Simulation summary

Crystal, Symmetry, System, Functional, Result, experiment
rhombohedral ordered Hg0.25Zn0.75Se0.25Te0.75, #160, -, r2SCANh, theoretical Eg (direct) 0.790 eV, -
Cd4HgSeTe4, I-4, +2.4% uniaxial strain along [110], HSE, "theoretical Eg (direct) 1.085 eV; strain energy 2.120 meV per atom; σ (uniaxial, tension positive) 0.849 GPa", -
monoclinic GaCl2Br, #12, under an applied pressure of 1.5 GPa, sX-LDA, theoretical Eg (direct) 4.568 eV, -
trigonal CdBa2O3, #164, -, WC, theoretical Eg (direct) 2.291 eV, -
orthorhombic BAl3P2As2, #25, -, RS-DDH, theoretical Eg (direct) 1.480 eV, -
Ca4GeS5, I4, at 2 GPa, HLE17, theoretical Eg (direct) 3.200 eV, -
monoclinic AuTlI2, #12, +1% axial strain in the [001] direction, HSE, theoretical Eg (direct) 2.913 eV, -
tetragonal Al3P2As, #119, under an applied pressure of 2 GPa, DD-RSH-CAM, theoretical Eg (direct) 2.667 eV, -
PdPbF6, R-3, +1% biaxial strain in the (0001) plane, AM05, theoretical Eg (direct) 1.837 eV, -
LiYSe2, I41/amd, -, mBEEF, theoretical Eg (direct) 2.332 eV, -
orthorhombic ordered InP0.25As0.25Sb0.5, #38, -, HISS, theoretical Eg (direct) 0.572 eV; orientationally averaged effective hole mass (harmonic average) 0.097 m0, -
orthorhombic MnEuSbF, #59, under an applied pressure of 4.5 GPa, HSE, theoretical Eg (direct) 1.098 eV; highest spin magnetic moment among all atomic sites 6.690 μB, -
tetragonal GaP (gallium phosphide), #136, -, SCAN, theoretical Eg (direct) 1.642 eV, GaP (F-43m): smallest direct gap 2.78 eV (E0 end point of the alloy series)
trigonal Zn5MgTe6, #156, "+1.6% (10-10) biaxial strain, out-of-plane dimension fixed", GW (G0W0 from PBEsol), theoretical Eg (direct) 1.992 eV, -
monoclinic Sr2ZnNBi, #11, -, HSE, theoretical Eg (direct) 0.735 eV, -
rhombohedral B4PAs2Sb, #160, -, DFT-LDA, theoretical Eg (direct) 1.724 eV, -
rhombohedral LiLaSTe, #166, under biaxial strain of -0.75% in the (10-10) plane, HSE, theoretical Eg (direct) 3.260 eV; strain energy 0.661 meV per atom; direction-averaged in-plane stress σip (positive for tension) -0.516 GPa, -
tetragonal AlB2P2As, #119, under biaxial strain of +3% in the (100) plane, revM11, theoretical Eg (direct) 6.137 eV, -
orthorhombic Ti2CaO5, #59, -, HSE, theoretical Eg (direct) 4.812 eV, -
orthorhombic ordered Cd0.5Hg0.5S0.25Te0.75, #25, -, r2SCANh, theoretical Eg (direct) 0.641 eV, -
tetragonal RaLi2GeSe4, #121, under biaxial strain of -1.6% in the (001) plane, B3PW91, theoretical Eg (direct) 2.846 eV; strain energy 2.870 meV per atom; direction-averaged in-plane stress σip (positive for tension) -1.020 GPa, -
rhombohedral TiSn2S3Se3, #146, -, HSE, theoretical Eg (direct) 1.236 eV, -
triclinic ordered RuAl0.75In2.25, #1, under biaxial strain of +1.2% in the (001) plane, HSE, theoretical Eg (direct) 0.960 eV, -
tetragonal Al3BN2P2, #115, under biaxial strain of +1.6% in the (001) plane, HISS, theoretical Eg (direct) 1.748 eV; strain energy 5.050 meV per atom; direction-averaged in-plane stress σip (positive for tension) 3.914 GPa, -
rhombohedral GaYCO, #166, constrained to the YAlCO lattice, GGA-PBEsol, theoretical Eg (direct) 1.684 eV, -
tetragonal Ga2Ba3O6, #139, -, DFT-LDA, theoretical Eg (direct) 1.628 eV, -
cristobalite-type PNO, #24, under biaxial strain of +1% in the (010) plane, GGA-PBEsol, theoretical Eg (direct) 5.410 eV, -
ZrSnPtS6, P3m1, +1.5% shear strain between [11-20] and [1-100], HSE06+D3(BJ), theoretical Eg (direct) 1.857 eV; strain energy 0.941 meV per atom; shear stress 0.999 GPa, -
KLiGeCl6, F-43m, -, r2SCAN+rVV10, theoretical Eg (direct) 2.145 eV, -
orthorhombic CuYBaS3, #63, applied [001]–[010] shear of +2.25%, HISS, theoretical Eg (direct) 2.814 eV; strain energy 0.405 meV per atom; shear stress 0.257 GPa, -
rhombohedral Na2KP, #160, -, HSE, theoretical Eg (direct) 0.665 eV, -
CsHBrI, Pm, -, PBE0, theoretical Eg (direct) 5.602 eV, -